Computed values

According to r2SCAN, Ca2Zn15Ge2 (R-3m) has an E$_{form}$ of -0.17 eV atom⁻¹. According to r2SCAN, Co$_{5}$FePt$_{2}$ (P4/mmm) has an E$_{form}$ of -0.12 eV atom⁻¹. At the r2SCAN level, BaSr2As2 (I-42d) shows a volume of 34.3 Å³/atom. Measurements on BrCu (F-43m) find a volume of 23.03 Å³/atom (diffraction). At the HSEsol level, rocksalt BrCu shows a volume of 18.7 Å³/atom. Measurements on AlO4P (P3121) find a density of 2.64 g/cm³ (berlinite, natural crystal). At the r2SCAN level, α-quartz-type AlO$_{4}$P shows a crystal density of 2.61 g/cm^3, an E$_{hull}$ (compound itself excluded from the hull) of -81 meV/atom and a cohesive energy per atom of 5.92 eV atom⁻¹. According to PBE, hollandite KO$_{8}$Ti$_{4}$ has a largest local moment of 0.18 Bohr magnetons, a spontaneous magnetization of 0.07 T, a magnitude of the spin polarisation P at the Fermi energy of 92 % and a min(E$_{non}$-FM) − E$_{FM}$ of 8 meV per magnetic atom. According to r2SCAN+rVV10, wolframite-type GaO$_{4}$Ta (P2/c) has a volume of 10.5 Å³/atom. At the PBE level, ScNiBe2 (R-3m) shows an E$_{form}$ of -0.32 eV atom⁻¹.